First-principles data

Hf2Ir2Co2InSn in P-4m2, at the lattice parameters of Hf2Ir2Co2ZnIn by DFT-r2SCAN -> density of states N(E) averaged over approximately E_F ± 0.2 eV 0.242 states/eV per atom, spin polarization P close to the Fermi level 98.29 %, largest single-site spin moment (m_max) 1.478 Bohr magnetons
tantalum manganese selenide TaMnSe5 in P21/m, FM state by r²SCAN+rVV10 -> lattice parameter a 9.151 Å, b 3.542 Å, c 10.48 Å, crystal density 6.819 g/cm3, avg. NN distance r_NN 2.513 Å, conventional-cell β 115.3 °
CoZn intermetallic in P4/mmm by vdW-DF-cx+SOC -> density of states N(E) averaged over approximately E_F ± 0.2 eV 1.538 states/eV per atom, largest single-site spin moment (m_max) 1.115 Bohr magnetons, magnitude of the largest atomic orbital magnetic moment 0.091 Bohr magnetons
uranium iridium silicide UIrSi in Pnma, (001) in-plane biaxial strain of +1% by DFT-PBEsol -> net spin moment 0.35 μ_B/atom
InGeP in R3m, on the lattice of NaGeP by DFT-PBEsol -> density of states N(E) averaged over approximately E_F ± 0.2 eV 0.326 states/eV per atom, average Fermi velocity 8.320 10⁵ m/s
cesium indium cadmium chloride CsInCdCl6 in P312, at the lattice parameters of CsGaCdCl6 by DFT-r2SCAN -> avg. NN distance r_NN 2.627 Å, mean distance between the indium site and the 6 closest atoms 2.521 Å
Al7P4Sb3 in R3, (11-20) in-plane biaxial strain of -1% by DFT-r2SCAN -> calculated bandgap energy 1.46 eV
NbRu2Zn intermetallic in Fm-3m by DFT-PBEsol -> density of states N(E) averaged over approximately E_F ± 0.2 eV 0.876 states/eV per atom, average Fermi velocity 3.540 10⁵ m/s, modulus of rigidity (Hill average) 88.97 GPa, Hill-averaged Young's modulus 237.8 GPa, C11 322.7 GPa, C12 201.6 GPa
HfNi2Ru4Zn intermetallic in Amm2, (001) in-plane biaxial strain of -1.5% by DFT-HSE06 -> density of states N(E) averaged over approximately E_F ± 0.2 eV 0.637 states/eV per atom, elastic strain energy 6.189 meV atom⁻¹, average in-plane normal stress (+ tensile, − compressive) -4.918 GPa
KBa2O6I in R-3 by GAM -> cell volume per atom 17.0 Å³ per atom
BaGe7P12 in R-3 by DFT-HSE06 -> calculated bandgap energy 1.65 eV; vs experimental value: band gap = 1.6 eV (powder, diffuse reflectance)
hexachlorobenzene (perchlorobenzene) by HSE06+D3 -> crystal density 1.902 g/cm3, avg. NN distance r_NN 1.547 Å, lattice parameter a 8.281 Å, b 5.184 Å, c 12.28 Å, conventional-cell β 109.3 °
MgGa intermetallic in C2/m, uniaxial ε_[001] = +1.6%, ε_⊥ = 0 by LAK -> density of states N(E) averaged over approximately E_F ± 0.2 eV 0.351 states/eV per atom, average Fermi velocity 11.37 10⁵ m/s
Ga5As4Sb in R-3m by PET-OMAD-S (machine-learned potential) -> modulus of rigidity (Hill average) 23.45 GPa, Hill-averaged Young's modulus 63.29 GPa, C11 102.6 GPa, C12 51.21 GPa, C13 58.65 GPa, C33 89.87 GPa
CuPAsN in I212121 by DFT-PBEsol -> cell volume per atom 14.3 Å³ per atom
cubic MgTi2O4, uniaxial strain ε = +1.2% along [111] by GFN1-xTB (tight binding) -> density of states N(E) averaged over approximately E_F ± 0.4 eV 1.110 states/eV per atom, elastic strain energy 0.663 meV atom⁻¹, σ (uniaxial, tension positive) 1.851 GPa